Calculated properties

Formula & Space group & System & expt. & Theory & Remark & Result \\
\hline
Fe$_{6}$CoNi & Amm2, no. 38 & biaxial ε$_{∥}$ = +0.5%, (001) plane & - & EAM (force field) & - & V/N 11.7 Å3/atom \\
Sc$_{2}$HfCoB$_{4}$ & C2/m, no. 12 & - & - & PBE & - & cell length a 5.897 Å; b-axis lattice constant 12.19 Å; unit-cell edge length c 5.888 Å; conventional unit-cell parameter β 105.7 degrees \\
CaPd2As2 & I4/mmm & -4.5% biaxial strain in the (001) plane & - & PBEsol & without LO-TO splitting & highest Γ-point phonon frequency 253 cm⁻¹ \\
Mn$_{3}$RhN & Pm$\bar{3}$m, no. 221 & - & - & SevenNet-0 (machine-learned potential) & - & V/N 11.8 Å3/atom \\
ordered Si$_{0.5}$Ge$_{0.5}$ & I$\bar{4}$m2, no. 119 & - & - & PBEsol & - & lowest q = 0 optical phonon frequency ν$_{opt}$ (minus sign if imaginary) 83.76 cm⁻¹ \\
ordered W$_{0.5}$Mo$_{0.5}$Te$_{2}$ & - & sheet & - & r²SCAN+rVV10 & - & E$_{vac}$ − E$_{F}$ 4.70 eV \\
Ca$_{3}$FeN$_{3}$ & P6$_{3}$/m, no. 176 & ε$_{biax}$ = +1% in the (0001) plane, all other strains zero & - & r²SCAN & - & density of states within about 0.4 eV of the Fermi energy 0.222 states/eV per atom; maximum site-projected spin moment 2.070 μB \\
Al$_{3}$PAs$_{2}$ & I$\bar{4}$m2, no. 119 & in the Ga$_{3}$PAs$_{2}$ lattice & - & LDA & - & bulk elastic modulus 87 GPa \\
Ti$_{4}$CN$_{3}$ & C2/m, no. 12 & +0.8% [100] uniaxial strain & - & GFN1-xTB (tight binding) & - & V/N 9.4 Å3/atom \\
PtS$_{2}$ (platinum disulphide) & P$\bar{3}$m1, no. 164 & - & a = 3.543, c = 5.039 Å (Cd(OH)2 type, 293 K, X-ray powder diffraction), density = 7.66 g/cm³ (hexagonal, powder) & PBE+D3(BJ) & - & cell length a 3.579 Å; unit-cell edge length c 4.674 Å; ρ 8.302 g/cm3; average nearest-neighbor distance 2.392 Å; shortest Pt nearest-neighbour distance 2.392 Å; longest center-to-vertex distance in the Pt coordination polyhedron 2.392 Å \\
Ga2AlP3 & I-4m2 & - & - & GFN1-xTB (tight binding) & - & V/N 22.1 Å3/atom \\
Nb$_{2}$O$_{5}$ (diniobium pentoxide) & Pbam, no. 55 & - & - & PBE & doubtful: it includes the strain energy of another functional's geometry & E − E(I4/mmm) -64.51 meV per atom \\
NiAs-type CrSb & P63/mmc & spins ferromagnetic & CrSb (P63/mmc): volume = 19.88 Å³/atom (diffraction) & r²SCAN & - & V/N 21.1 Å3/atom \\
Sr2RuSnO6 & I4/m, tetragonal & - & - & HSE06 & - & net magnetization 0.20 Bohr magnetons per atom \\
RbLiS & P6$_{3}$/mmc, no. 194 & in the KLiS lattice & - & PBEsol & - & G$_{VRH}$ 23.84 GPa; VRH-averaged elastic modulus E 60.17 GPa; c$_{11}$ 76.25 GPa; c$_{12}$ 24.51 GPa; c$_{13}$ 31.26 GPa \\
rock-salt TaC & Fm-3m & - & - & PBEsol+SOC & - & density of states within about 0.2 eV of the Fermi energy 0.316 states/eV per atom; mean magnitude of the group velocity on the Fermi surface 9.476 10⁵ m/s \\
Sr$_{2}$TiSnO$_{6}$ & I4/m, no. 87 & +1.5% [001] uniaxial strain & - & PBEsol & - & cell length a 5.560 Å; unit-cell edge length c 8.150 Å; ρ 5.771 g/cm3; average nearest-neighbor distance 2.096 Å; shortest Ti nearest-neighbour distance 1.947 Å; longest center-to-vertex distance in the Ti coordination polyhedron 1.989 Å \\
PdNi3Si4 & Pm & - & - & GFN1-xTB (tight binding) & doubtful: it relaxed to a cell whose proportions differ from the given one's by over 8% & V/N 14.4 Å3/atom \\
RuCo$_{5}$ & Amm2, no. 38 & biaxial ε$_{∥}$ = -3%, (100) plane & - & PBEsol & - & cell length a 4.064 Å; b-axis lattice constant 2.433 Å; unit-cell edge length c 12.57 Å; ρ 10.57 g/cm3; average nearest-neighbor distance 2.383 Å; shortest Co nearest-neighbour distance 2.339 Å \\
CdMn2O4 & I41/a & - & - & SevenNet-0 (machine-learned potential) & not the ground state & bulk elastic modulus 132 GPa \\
NaBiZr2O6 & R3 & -1% biaxial strain in the (10-10) plane & - & LDA & - & calculated direct gap E$_{g}$,dir 3.129 eV \\
W$_{3}$Ti$_{2}$Si$_{4}$ & C2/m, no. 12 & in the W$_{3}$Zr$_{2}$Si$_{4}$ lattice & - & TPSS & - & density of states within about 0.2 eV of the Fermi energy 0.584 states/eV per atom \\
TiO2 & P6422 & -1% biaxial strain in the (0001) plane & unstrained TiO2 (P42/mnm): volume = 10.41 Å³/atom (diffraction) & GFN1-xTB (tight binding) & - & V/N 16.9 Å3/atom \\
Se & C2/m & - & - & r²SCAN & - & mean magnitude of the group velocity on the Fermi surface 6.058 10⁵ m/s \\